{"compound": "MoVS4", "system": "isolated sheet", "method": "DFT-LDA", "calculated band gap [eV]": 0.00}
{"compound": "Nb2SnO6", "space_group": "P-3m1, No. 164", "system": "at a pressure of 6 GPa", "method": "PBE0@PBE", "calculated band gap [eV]": 2.57, "expt.": "Nb2SnO6 (C2/c) at ambient pressure: optical gap = 2.33 eV (roughly, with about 2.45 eV in most powders from a flux, at an unstated temperature, by diffuse reflectance)"}
{"compound": "GeSnO4", "space_group": "P2_1, No. 4", "method": "DFT (PBE)", "calculated band gap [eV]": 2.38}
{"compound": "AgI", "space_group": "F-43m", "system": "+3% biaxial strain in the (001) plane", "method": "PBEsol+D3", "calculated band gap [eV]": 1.14, "expt.": "unstrained AgI (zincblende, F-43m): band gap = 2.8 eV"}
{"compound": "Ag9InAuBi", "space_group": "P3m1, No. 156", "method": "AM05", "calculated band gap [eV]": 0.00}
{"compound": "Sr2HfSnO6", "space_group": "C2/m, No. 12", "method": "HSE06 hybrid DFT", "calculated band gap [eV]": 5.87}
{"compound": "CsCl-type cobalt monoaluminide", "system": "under biaxial strain of +0.5% in the (110) plane", "method": "r2SCAN meta-GGA", "calculated band gap [eV]": 0.00, "expt.": "unstrained CoAl (Pm-3m): band gap = 0 eV (metallic, no gap)"}
{"compound": "TlCu4Se3", "space_group": "P4/mmm", "method": "DFT (PBEsol)", "calculated band gap [eV]": 0.00}